| Formula | Symmetry | Case | Method | Result | expt. |
|---|---|---|---|---|---|
| CeZr₂O₆ | Pmmn, orthorhombic | - | r2SCAN+rVV10 | self-trapping energy E_ST of a hole 0.55 eV; depth of the hole polaron level 1.74 eV | - |
| CrTiO₅ (100) surface | P4/n, tetragonal | spin polarisation off | r2SCAN+rVV10 | surface energy per unit area 0.7 J/m² | - |
| C40 VSi₂ | P6₂22, hexagonal | - | r²SCAN | V/N 12 A^3/atom | volume = 12.82 Å³/atom (diffraction) |
| Np₂Cu₄As₅ | I4/mmm, tetragonal | - | r²SCAN | V/N 18 A^3/atom | - |